Calculated properties

[DFT (PBEsol)] Ca₂N in R3̄m, #166, biaxially strained by -0.75% in the (0001) plane: cell volume per atom = 22.9 Å^3/atom [lab value: unstrained Ca2N (R-3m): volume 24.02 Å³/atom (298 K, diffraction)]
[PET-OMAD-S (machine-learned potential)] Ag2AlInTe4 in I-4: cell volume per atom = 31.6 Å^3/atom
[DFT (PBEsol)] CdTe: cell volume per atom = 34.2 Å^3/atom [lab value: volume 34.01 Å³/atom (diffraction)]
[r2SCAN meta-GGA] Sc₂C in P3̄m1, #164: cell volume per atom = 18.0 Å^3/atom
[DFT (PBE)] D022 TaGa₃: cell volume per atom = 16.1 Å^3/atom [lab value: volume 16.05 Å³/atom (diffraction)]
[DFT (PBE)] hcp Os: cell volume per atom = 14.3 Å^3/atom [lab value: volume 13.98 Å³/atom (diffraction)]
[DFT (PBEsol)] Ga₂AlN₃ in I4̄m2, #119, biaxially strained by -1% in the (001) plane: cell volume per atom = 11.0 Å^3/atom
[PET-OMat-S (machine-learned potential)] wurtzite ZnS in P6₃mc, #186, uniaxially strained by -0.5% along [0001]: cell volume per atom = 20.2 Å^3/atom [lab value: unstrained ZnS (P63mc): volume 19.81 Å³/atom (diffraction)]
[r2SCAN meta-GGA] Li8I7Cl in Fm-3m: cell volume per atom = 25.8 Å^3/atom
[DFT (PBEsol)] Y₂B in R3̄m, #166: cell volume per atom = 24.2 Å^3/atom
[DFT (PBEsol)] B1 HfC: cell volume per atom = 12.2 Å^3/atom
[DFT (PBEsol)] NiAs-type TiAs: cell volume per atom = 17.1 Å^3/atom
[r2SCAN meta-GGA] hexagonal ZnSe: cell volume per atom = 22.6 Å^3/atom [lab value: volume 22.39 Å³/atom (diffraction)]
[MACE-MPA-0 (machine-learned potential)] ZrCu in P4/nmm, #129: cell volume per atom = 17.6 Å^3/atom
[PET-OMAD-S (machine-learned potential)] SrGe2 in P-3m1: cell volume per atom = 24.7 Å^3/atom [lab value: volume 25.11 Å³/atom (diffraction)]
[PET-MAD-S 1.6 (machine-learned potential)] Li₂CN₂ in I4/mmm, #139, biaxially strained by +3% in the (001) plane: cell volume per atom = 12.1 Å^3/atom [lab value: unstrained Li2CN2 (I4/mmm): volume 11.78 Å³/atom (diffraction)]
[EAM (force field)] Cu in Fm-3m, at 16 GPa: cell volume per atom = 10.7 Å^3/atom [lab value: Cu (Fm-3m) at ambient pressure: volume 11.83 Å³/atom (diffraction)]
[PET-OMat-S (machine-learned potential)] Zr₂TaWN₂ in P4mm, #99: cell volume per atom = 14.7 Å^3/atom
[r2SCAN meta-GGA] Pt₂Si₃ in P3̄m1, #164: cell volume per atom = 16.0 Å^3/atom
[MACE-MPA-0 (machine-learned potential)] body-centered tetragonal In (remark: doubtful): cell volume per atom = 27.2 Å^3/atom [lab value: volume 26.14 Å³/atom (diffraction)]
[DFT (PBEsol)] Lu in P63/mmc: cell volume per atom = 27.4 Å^3/atom [lab value: volume 29.50 Å³/atom (diffraction)]
[revTPSS] rock-salt ScBi in Fm3̄m, #225: cell volume per atom = 26.6 Å^3/atom
[DFT-LDA] half-Heusler TiPdGe: cell volume per atom = 16.5 Å^3/atom [lab value: TiPdGe (P-62m): volume 15.52 Å³/atom (293 K, diffraction)]
[GFN1-xTB (tight binding)] α-Sn, biaxially strained by -3% in the (001) plane: cell volume per atom = 33.7 Å^3/atom [lab value: unstrained Sn (Fd-3m): volume 34.19 Å³/atom (diffraction)]
[rigid-ion Morse (force field)] rock-salt BaO, P = 1.5 GPa: cell volume per atom = 20.3 Å^3/atom
[DFT (PBEsol)] GaBPSb in P3m1, #156: cell volume per atom = 18.9 Å^3/atom
[DFT (PBE)] Zr in Fm3̄m, #225: cell volume per atom = 23.3 Å^3/atom [lab value: Zr (Im-3m): volume 23.72 Å³/atom (diffraction)]
[PW91] antifluorite Li₂Se: cell volume per atom = 18.1 Å^3/atom [lab value: volume 18.05 Å³/atom (diffraction)]
[r2SCAN meta-GGA] WTi₃ in P4/mmm, #123: cell volume per atom = 16.7 Å^3/atom
[DFT-LDA] rock-salt SrSe, uniaxially strained by -2.4% along [110]: cell volume per atom = 28.5 Å^3/atom [lab value: unstrained SrSe (Fm-3m): volume 30.23 Å³/atom (diffraction)]
[DFT (PBEsol)] NaInO2 in R-3m: cell volume per atom = 12.5 Å^3/atom
[DFT (PBEsol)] LuPdGe in P63mc: cell volume per atom = 18.3 Å^3/atom